Computed values

With GGA-PBE, we obtain for BaPbTi2O6 (I4mm, no. 107) (-1% (110) biaxial strain) (remark: without LO-TO splitting) a highest phonon wavenumber at q = 0 (without LO–TO splitting) of 787 cm⁻¹.

Calculations on ZrSi3C2Ge2 (P3m1, no. 156) with PET-OMat-S (machine-learned potential) (remark: without LO-TO splitting) yield a highest phonon wavenumber at q = 0 (without LO–TO splitting) of 709 cm⁻¹.

Calculations on rock-salt BaS (Fm-3m, no. 225) with rSCAN (remark: without LO-TO splitting) yield a highest phonon wavenumber at q = 0 (without LO–TO splitting) of 148 cm⁻¹. Experiment gives it a highest zone-centre phonon of 150 cm⁻¹ (infrared reflection TO mode).

Calculations on Ge3Si3C (Cm, no. 8) with PET-MAD-S 1.6 (machine-learned potential) (remark: without LO-TO splitting) yield a highest phonon wavenumber at q = 0 (without LO–TO splitting) of 682 cm⁻¹.

Calculations on ordered Ge0.5Si0.5O2 (Cmmm, no. 65) (shear strain of +2.25% between the [001] and [100] directions) with MACE-MPA-0+D3(BJ) (machine-learned potential) (remark: without LO-TO splitting) yield a highest phonon wavenumber at q = 0 (without LO–TO splitting) of 879 cm⁻¹.

With PET-MAD-S 1.6 (machine-learned potential), we obtain for TaW3Ge2Si6 (Cm, no. 8) (remark: without LO-TO splitting) a highest phonon wavenumber at q = 0 (without LO–TO splitting) of 407 cm⁻¹.

Calculations on ScCu2InO4 (P-3m1, no. 164) ((0001)-plane biaxial strain: +2%, cell clamped out of plane) with GGA-PBEsol (remark: without LO-TO splitting) yield a highest phonon wavenumber at q = 0 (without LO–TO splitting) of 702 cm⁻¹.

Calculations on zinc-blende GaP (F-43m, no. 216) with RPBE+D4 (remark: without LO-TO splitting) yield a highest phonon wavenumber at q = 0 (without LO–TO splitting) of 371 cm⁻¹. Experimentally, it has a highest zone-centre phonon of 366 cm⁻¹ (300 K, infrared reflectivity).